Calculations on L12 FePt3 (space group Pm-3m) with TASK (remark: not the ground state) yield a density of states within about 0.4 eV of the Fermi level of 0.701 states/eV per atom, a spin polarisation near the Fermi level of -26.40 % and a largest spin moment on one atom of 3.695 μB. As measured, it has an ordered moment of 3.3 μB (for Fe, neutron diffraction).
With HSE06, we obtain for Cu3Au-type Pt3Pb a density of states within about 0.2 eV of the Fermi level of 0.217 states/eV per atom and a mean Fermi velocity of 3.380 10⁵ m/s.
With r²SCAN, we obtain for CuAgMnSbS4 (space group I-4) a density of states within about 0.4 eV of the Fermi level of 0.267 states/eV per atom, a spin polarisation near the Fermi level of 29.45 %, a highest zone-centre vibration of the computed cell of 289.5 cm⁻¹ and a largest spin moment on one atom of 4.157 μB.
With GGA-PBEsol, we obtain for Mg4SnSe2Te3 (space group R3m) (+2% biaxial strain in the (0001) plane) a volume of 25.3 Å³ per atom.
Calculations on Ta2Pt (space group I4/mmm) with HSE12s yield a lowest optical phonon at the zone centre (negative if imaginary) of 103.0 cm⁻¹.
Calculations on Cs3Rb3Cl2Br4 (space group C2) with HSE12 yield a volume of 43.8 Å³ per atom.
With vdW-DF2, we obtain for Ta2W2Ag (space group I4/mmm) (constrained to the Ta2W2Ru lattice) a density of states within about 0.2 eV of the Fermi level of 0.890 states/eV per atom.
With GW (G0W0@HSE06), we obtain for In3Ga2P2Sb3 (space group C2) ((010) biaxial strain, ε = +1.6%) a theoretical band gap of 0.82 eV.
With HSE06, we obtain for Mg3CdO4 (space group P4/nmm) (on the lattice of Mg3ZnO4) a theoretical smallest direct gap of 5.138 eV.
With GGA-PBEsol, we obtain for YNbO4 (space group Cmmm) a hole mass (harmonic mean over directions) of 2.250 m_e, a shear modulus (Hill average) of 77.61 GPa, a Young's modulus (Hill average) of 203.9 GPa, a Poisson's ratio (Hill average) of 0.313 and a longitudinal speed of sound in a polycrystal of 7.408 km/s.
With HSE06, we obtain for BaZn2GaSi (space group I4mm) (remark: without LO-TO splitting) a highest zone-center phonon frequency of 276 cm⁻¹.
Calculations on PdNiCuGa (space group I-4m2) with GGA-PBEsol yield a density of states within about 0.2 eV of the Fermi level of 0.294 states/eV per atom, a mean Fermi velocity of 8.046 10⁵ m/s, a shear modulus (Hill average) of 63.11 GPa, a Young's modulus (Hill average) of 170.1 GPa, an elastic constant C11 of 243.3 GPa and an elastic constant C12 of 149.5 GPa.
With PET-MAD-S 1.6 (machine-learned potential), we obtain for Mg2ZnO3 (space group I4/mmm) (+1.2% axial strain in the [110] direction) a mean lattice thermal conductivity at 300 K of 16.54 W/(m K), a lattice thermal conductivity across the c axis at 300 K of 18.13 W/(m K) and a mean lattice thermal conductivity at 300 K with a single isotope of each element of 17.07 W/(m K).
With WC, we obtain for TiNb2Mo3 (space group Cmmm) a density of states within about 0.2 eV of the Fermi level of 0.919 states/eV per atom.
Calculations on HgMg3Te2Se2 (space group Cmm2) with LAK yield a volume of 31.4 Å³ per atom.
Calculations on LaAg2GeSi (space group I4mm) with GGA-PBEsol yield a density of states within about 0.2 eV of the Fermi level of 0.257 states/eV per atom, a shear modulus (Hill average) of 55.99 GPa, a Young's modulus (Hill average) of 141.5 GPa, an elastic constant C11 of 164.5 GPa, an elastic constant C12 of 54.69 GPa and an elastic constant C13 of 75.60 GPa.